| crystal | space group | system | method | remark | result | experiment |
|---|---|---|---|---|---|---|
| Au1 Bi1 F6 | Fm-3m | - | SOGGA | doubtful: a missing or small moment may come from starting with too little spin, or none | formation energy from the elements -1.58 eV atom⁻¹ | - |
| Cs2AgTaSe4 | Fddd | -1% uniaxial strain along [010] | DFT (PBEsol) | - | calculated band gap 2.12 eV | - |
| As1 Cu1 Na2 Se4 | I-42m | - | DFT (r2SCAN) | - | hole effective mass m_h* harmonically averaged over directions 1.521 m_0 | - |
| 3R-AgAlO2 | - | - | DFT (r2SCAN) | - | static dielectric constant κ 10.0 | - |
| Ag2Al2Se2TeS | P1 | at 4 GPa | DFT (r2SCAN) | - | cell volume per atom 23.3 Å³/atom | - |
| Ge1 Nb2 Si1 Ta2 | P4mm | - | SevenNet-0 (machine-learned potential) | - | cell volume per atom 17.1 Å³/atom | - |
| Al2 B1 | P-3m1 | - | r2SCAN+rVV10 | - | electronic density of states near the Fermi level (within about 0.2 eV) 0.394 states/eV per atom; mean magnitude of the group velocity on the Fermi surface 9.265 10⁵ m/s | - |
| C2 F1 Hf3 | P-3m1 | constrained to the Hf3C2N lattice | DFT (PBEsol) | - | softest optical mode frequency at q = 0 (negative if unstable) 103.9 cm-1 | - |
| Ag1 Cl2 Li1 | P-4m2 | - | DFT (PBEsol) | - | cell volume per atom 22.7 Å³/atom | - |
| β-cristobalite SiO2 | I-42d | under +4.5% shear between [110] and [001] | DFT (r2SCAN) | without LO-TO splitting | maximum zone-center phonon frequency (no LO-TO splitting) 1139 cm-1 | unstrained SiO2 (rutile (stishovite), P42/mnm): highest zone-centre phonon 967 cm⁻¹ (Raman scattering) |
| F6 Fe1 V1 | R-3 | under biaxial strain of -1% in the (0001) plane | hybrid DFT (HSE06) | - | maximum site-projected spin moment 4.277 μ_B; E(ε) − E(0) 0.271 meV atom⁻¹; avg. in-plane stress (+ = tension) -0.316 GPa | - |
| La2 Pt1 Se1 | P4/mmm | - | DFT (LDA) | - | electronic density of states near the Fermi level (within about 0.2 eV) 1.097 states/eV per atom; mean magnitude of the group velocity on the Fermi surface 3.645 10⁵ m/s | - |
| Ba4 S1 Se3 | Cmmm | - | SCAN | doubtful: it includes the strain energy of another functional's geometry | formation energy from the elements -2.37 eV atom⁻¹ | - |
| Bi7 O12 Sb1 | P1 | - | DFT (PBEsol) | - | electron effective mass m* 0.60 m_0 | - |
| As2 La1 Ta1 | R-3m | - | hybrid DFT (HSE06) | - | formation energy from the elements -1.00 eV atom⁻¹ | - |
| Pt1 Ru1 Si4 Ti4 | C2/m | - | DFT (PBEsol) | - | electronic density of states near the Fermi level (within about 0.4 eV) 0.723 states/eV per atom; isotropic shear modulus μ (Hill approximation) 93.96 GPa; VRH Young's modulus 240.4 GPa; highest Γ-point phonon frequency of the simulation cell 514.4 cm-1; enthalpy of mixing ΔH_mix from the Immm end members Ti2RuSi2 and Ti2PtSi2 3.772 meV atom⁻¹; Poisson's ratio (Voigt–Reuss–Hill average) 0.279 | - |